DFT results

Within DFT-HSE06, Cu2K2S4Th (C2/m) is found to have a calculated band gap of 2.09 eV. When Cu2K2S4Th (C2/m) is measured, the band gap is 2.17 eV (optical measurement).
BaF6Ge (R-3) was studied in evGW0, where its calculated band gap equals 11.94 eV.
Within HSE06+D3, 18H-CSi is found to have a calculated band gap of 3.10 eV. When CSi (6H, P63mc) is measured, the band gap is 3.02 eV (indirect).
Si2O3Cl2 (R-3) (start: r²SCAN) was studied in GW (G₀W₀@r2SCAN), where its calculated band gap equals 9.52 eV.
MgS2V (R-3m) was studied in DFT-HSE06, where its calculated band gap equals 2.91 eV.
Within DFT-HSE06, AlGeTe (R-3m) is found to have a calculated band gap of 1.16 eV.
CoPa (Cmcm) was studied in r2SCAN+rVV10, where its calculated band gap equals 0.00 eV.
Within G0W0 with spin-orbit coupling, chalcopyrite CdGeP2 is found to have a calculated band gap of 1.64 eV. In the lab, it shows a band gap of 1.8 eV (0 K).